DFT results

Within r2SCAN, SnSbTe (P-3m1) is found to have a volume of 33.8 Å³ per atom.
AlCoH$_6$ (R-3) was studied in PBEsol, where its volume equals 6.3 Å³ per atom.
samarium indium carbide (Sm3InC) (Pm-3m) was studied in PBEsol, where its volume equals 24.7 Å³ per atom.
HfGeS (P4/nmm) was studied in PBEsol, where its volume equals 16.9 Å³ per atom. Experiment gives it a volume of 17.25 Å³/atom (diffraction).